First-principles data

* cubic perovskite calcium zirconium trioxide: MACE-MPA-0 (machine-learned potential) volume 14.4 Å³ per atom [expt.: volume 12.99 Å³/atom (diffraction)]
* CoNi2GeSi2 (Pmm2, orthorhombic), 4 GPa: DFT (PBEsol) volume 11.4 Å³ per atom
* W3SnS5Se3 (P3m1, trigonal): PBE+D3(BJ) volume 19.3 Å³ per atom
* AlB5N5P (P3m1, trigonal), 2 GPa: PBE+D3(BJ) volume 9.4 Å³ per atom
* zirconium(III) nitride (P6_3/mmc, hexagonal): AM05 volume 12.2 Å³ per atom [expt.: ZrN (Fm-3m): volume 11.99 Å³/atom (diffraction)]
* Cr2OTeBr2 (Pmm2, orthorhombic): rev-vdW-DF2 volume 24.0 Å³ per atom
* CaNi2Si (P6_3/mmc, hexagonal): SevenNet-l3i5 (machine-learned potential) volume 16.8 Å³ per atom [expt.: volume 17.16 Å³/atom (diffraction)]
* KAgO (I4/mmm): DFT (PBE) volume 23.1 Å³ per atom [expt.: volume 22.40 Å³/atom (diffraction)]
* Zn4GeSi3As8 (P-4, tetragonal): DFT (PBE) volume 22.8 Å³ per atom
* LiRhPtBi (F-43m): PET-OMat-S (machine-learned potential) volume 16.9 Å³ per atom
* Mg2CdZnO4 (C2/m, monoclinic): r2SCAN meta-GGA volume 10.5 Å³ per atom
* Ag5In3Sb4 (Pmm2, orthorhombic): PET-OMat-S (machine-learned potential) volume 24.6 Å³ per atom